Calculated properties

Q: What does PET-OMat-S+D3(BJ) (machine-learned potential) give for CsAu (space group P-6m2)?
A: The average volume per atom is 46.2 A^3/atom.
In experiments on CsAu (Pm-3m), the volume is 38.71 Å³/atom (diffraction).

Q: What does optPBE-vdW give for AlInSe4 (space group C2/m) (remark: doubtful: the cell and its end members may not have kept one structure)?
A: The energy of mixing ΔE_mix (reference states: InSe2 and AlSe2, both in space group C2/m) is 21.66 meV/atom.

Task: estimate the DFT-PBEsol result for HgSnBiAs (mercury tin bismuth arsenide) (space group I212121).
Answer: density of states within about 0.4 eV of the Fermi energy 0.226 states/eV per atom and energy of mixing ΔE_mix (reference states: HgSnAs2 and HgSnBi2, both in space group I-42d) 27.00 meV/atom

Task: estimate the rSCAN result for CaCuGa2Si (calcium copper gallium silicide) (space group Imm2).
Answer: calculated VBM–CBM gap 0.00 eV

Q: What does DFT-PBEsol give for Cu7Al intermetallic (space group Fm-3m) (on the lattice of Rh7Al)?
A: The density of states within about 0.2 eV of the Fermi energy is 0.282 states/eV per atom.

Q: What does r2SCAN+SOC give for RuPb2 intermetallic (space group I4/mcm) (at 4.5 GPa)?
A: The average volume per atom is 20.9 A^3/atom.

Q: What does DFT-PBEsol give for La6InAgZn4 (space group I4/mmm)?
A: The density of states within about 0.4 eV of the Fermi energy is 0.945 states/eV per atom, the arithmetic mean of the Voigt and Reuss shear moduli is 22.05 GPa, the Hill-averaged Young's modulus is 58.10 GPa, the stiffness matrix element C11 is 92.63 GPa, the stiffness matrix element C12 is 21.15 GPa and the stiffness matrix element C13 is 45.73 GPa.

Q: What does vdW-DF-C09 give for HfNiAg intermetallic (space group I4mm)?
A: The calculated VBM–CBM gap is 0.00 eV.

Q: What does HISS give for hexagonal FeGe?
A: The net magnetization is 1.39 μB/atom.
Measurements on FeGe (B20, P213) find a saturation moment per atom of 0.5 μB (bulk, field-saturated helimagnet).

Q: What does DFT-r2SCAN give for Ti4TaNbMo6 intermetallic (space group Cm)?
A: The density of states within about 0.4 eV of the Fermi energy is 0.863 states/eV per atom, the maximum phonon frequency at Γ (simulation cell) is 279.4 cm^-1 and the energy of mixing ΔE_mix (reference states: Ti2NbMo3 and Ti2TaMo3, both in space group Amm2) is 0.240 meV/atom.

Q: What does DFT-HSE06 give for Li4PRb2Sb (space group Pmm2)?
A: The E_f is -0.61 eV per atom.

Task: estimate the r2SCAN+rVV10 result for C2GeN2S2 (space group P-1) (remark: doubtful: two programs disagree under rVV10).
Answer: lattice constant a 4.602 Å

Task: estimate the r2SCAN+SOC result for HfTiMoZn intermetallic (space group P4mm).
Answer: average volume per atom 16.9 A^3/atom

Q: What does PET-OMAD-S (machine-learned potential) give for YPd2Sn (space group Fm-3m) (at 5 GPa)?
A: The lowest optical phonon frequency at Γ (imaginary shown as negative) is 83.41 cm^-1.

Task: estimate the r2SCAN+D3(BJ) result for SBr (space group Aea2) (at 4 GPa).
Answer: lowest optical phonon frequency at Γ (imaginary shown as negative) 47.70 cm^-1

Task: estimate the DFT (LDA) result for InMnO3 (indium manganese oxide) (space group P63/mmc) (at 3 GPa).
Answer: average volume per atom 11.0 A^3/atom

Task: estimate the revTPSS result for CaNPZn (space group P4/nmm).
Answer: E_f -0.57 eV per atom

Task: estimate the LAK result for Sn5GeSi3C (space group Cm).
Answer: calculated VBM–CBM gap 0.00 eV

Q: What does DFT (LDA) give for KYIn2Cl6 (space group R3) (remark: doubtful: it relaxed to a cell whose proportions differ from the given one's by over 8%)?
A: The average volume per atom is 28.6 A^3/atom.

Q: What does DFT-PBEsol give for MgYPt2Al2 intermetallic (space group P-3m1)?
A: The average volume per atom is 17.8 A^3/atom.

Q: What does DFT-r2SCAN give for Ca2In3GaTe8 (calcium indium gallium telluride) (space group Pm) (+3.6% biaxial strain in the (010) plane, other dimensions held) (remark: without LO-TO splitting)?
A: The highest-frequency Γ mode without LO–TO splitting is 204 cm^-1.

Task: estimate the DFT-HSE06 result for D019 Ni3Sn (+2.4% uniaxial strain along [1-100], other dimensions held).
Answer: lowest optical phonon frequency at Γ (imaginary shown as negative) 94.45 cm^-1

Task: estimate the rVV10 result for HfZrSnSe6 (hafnium zirconium tin selenide) (space group P312) (-1.5% biaxial strain in the (0001) plane).
Answer: E_strain 4.259 meV/atom and avg. in-plane stress (+ = tension) -1.703 GPa

Q: What does PBEsol+D3 give for RbBa2TlI6 (rubidium barium thallium iodide) (space group R3)?
A: The calculated VBM–CBM gap is 4.09 eV.